Within SevenNet-0 (machine-learned potential), W3VSi5 in Imm2 is found to have a volume of 14 Å³/atom. C3Hf3N8 in Imm2 was studied in DFT (r2SCAN), where its volume equals 10 Å³/atom. YInAlN3 in I4mm (at 7.5 GPa) was studied in DFT-PBEsol, where its volume equals 12 Å³/atom. Sr2HfRuO6 in P4/mmm (P = 10 GPa) was studied in MACE-MPA-0 (machine-learned potential), where its volume equals 13 Å³/atom. Within DFT (r2SCAN), diamond cubic silicon is found to have a volume of 20 Å³/atom. When Si (Fd-3m) is measured, the volume is 20.02 Å³/atom (298 K, diffraction). Within DFT (r2SCAN), Au2NiAg in F-43m is found to have a volume of 16 Å³/atom. Within DFT-PBEsol, PdNiGeSi in P4mm ((100)-plane biaxial strain: +1.6%) is found to have a volume of 13 Å³/atom. Within DFT-PBEsol, PtCoGeSi in Pm is found to have a volume of 14 Å³/atom. rock salt sodium bromide in Fm-3m was studied in DFT-PBE, where its volume equals 27 Å³/atom. Measurements on it find a volume of 26.64 Å³/atom (diffraction). ordered PbS0.25Se0.75 in Pmmm was studied in DFT (r2SCAN), where its volume equals 29 Å³/atom. WReO6 in Cmmm was studied in DFT-PBEsol, where its volume equals 15 Å³/atom. Within DFT-PBEsol, Cs3LuF3Br3 in R3m (P = 1 GPa) is found to have a volume of 30 Å³/atom.